DFT results

With DFT-r2SCAN, we obtain for the Cr-Mn compound CrMn3 in Cm a volume of 14.7 Å³ per atom.
With r2SCAN+rVV10, we obtain for the yttrium iron hydride YFeH4 in Cmcm a volume of 8.1 Å³ per atom.
Calculations on the Ca-Cu-Zn compound CaCu2Zn9 in I4_1/amd with HSEsol yield a volume of 15.1 Å³ per atom.
Calculations on the yttrium uranium sulfide YUS2 in R-3m with DFT-r2SCAN yield a volume of 21.5 Å³ per atom.
With r2SCAN+rVV10, we obtain for tetragonal RhTi a volume of 14.6 Å³ per atom. Experiment gives it a volume of 14.60 Å³/atom (diffraction).
Calculations on WAl6Ge in P3 (no spin) with DFT-r2SCAN yield a volume of 15.7 Å³ per atom.
With DFT-r2SCAN, we obtain for CoIr5 in Cmmm a volume of 13.8 Å³ per atom.
With DFT-PBEsol, we obtain for CaCoNiSi2 in I-4m2 a volume of 14.7 Å³ per atom.
Calculations on Ag6VF12 in P-1 with r2SCANh yield a volume of 14.8 Å³ per atom.
Calculations on the lithium strontium germanide LiSrGe2 in Pnma with DFT-r2SCAN yield a volume of 23.1 Å³ per atom.
With DFT-r2SCAN, we obtain for the Sc-Ni-Sn compound ScNi4Sn in F-43m a volume of 13.3 Å³ per atom. Experiment gives it a volume of 13.67 Å³/atom (diffraction).
With r2SCAN+rVV10, we obtain for chalcopyrite copper aluminium ditelluride a volume of 27.0 Å³ per atom.
Calculations on the Y-Ni-In compound YNiIn2 in Cmcm with DFT-r2SCAN yield a volume of 20.6 Å³ per atom. In the lab, it shows a volume of 20.52 Å³/atom (diffraction).
With DFT-r2SCAN, we obtain for the cesium potassium mercury fluoride Cs4KHg3F12 in Im-3m a volume of 19.9 Å³ per atom.
With DFT-r2SCAN, we obtain for the neodymium iron nitride Nd2Fe17N3 in R-3m a volume of 12.8 Å³ per atom.
With DFT-HSE06, we obtain for columbite-type magnesium metavanadate in Pbcn a volume of 10.0 Å³ per atom. Experiment gives MgV2O6 (C2/m) a volume of 11.28 Å³/atom (diffraction).
With DFT-r2SCAN, we obtain for the magnesium nickel oxide MgNi2O4 in I4_1/amd a volume of 9.9 Å³ per atom.
With r2SCAN+rVV10, we obtain for InSbS2 in R-3m a volume of 24.6 Å³ per atom.
With DFT-r2SCAN, we obtain for ZrSnO4 in P2/c a volume of 12.2 Å³ per atom.
With r2SCAN+U, we obtain for the nickel oxide Ni6O7 in P-1 a volume of 9.5 Å³ per atom.
Calculations on LiTiCoSi in F-43m with DFT-r2SCAN yield a volume of 11.6 Å³ per atom.
With DFT-r2SCAN, we obtain for the Zr-Tc-Zn compound Zr5TcZn4 in P4/mmm a volume of 18.3 Å³ per atom.
Calculations on the cobalt silicide Co3Si in P6_3/mmc with revTPSS yield a volume of 10.1 Å³ per atom.
With DFT-r2SCAN, we obtain for the Ta-Nb-Ni compound TaNb3Ni2 in Fmm2 a volume of 15.6 Å³ per atom.
Calculations on Pd4InAs3 in Imm2 with DFT-r2SCAN yield a volume of 17.8 Å³ per atom.
With DFT-r2SCAN, we obtain for the sodium lanthanum titanium oxide Na2La2Ti3O10 in I4/mmm a volume of 12.4 Å³ per atom. As measured, it has a volume of 12.36 Å³/atom (diffraction).
With DFT-r2SCAN, we obtain for the thorium magnesium silicide ThMg2Si2 in P-3m1 a volume of 23.7 Å³ per atom.
Calculations on the silver tin fluoride AgSnF6 in P-1 with DFT-r2SCAN yield a volume of 14.5 Å³ per atom. As measured, it has a volume of 14.73 Å³/atom (diffraction).
With r2SCAN+rVV10, we obtain for Al2SbAs in I-42d a volume of 25.8 Å³ per atom.
Calculations on zinc-blende cadmium monosulfide with DFT-HSE06 yield a volume of 25.5 Å³ per atom. As measured, it has a volume of 24.81 Å³/atom (diffraction).
With DFT-r2SCAN, we obtain for the molybdenum iron silicide Mo2Fe3Si in P6_3/mmc a volume of 12.7 Å³ per atom.
Calculations on Al2S3 (dialuminum trisulfide) in R-3c with DFT-r2SCAN yield a volume of 17.2 Å³ per atom.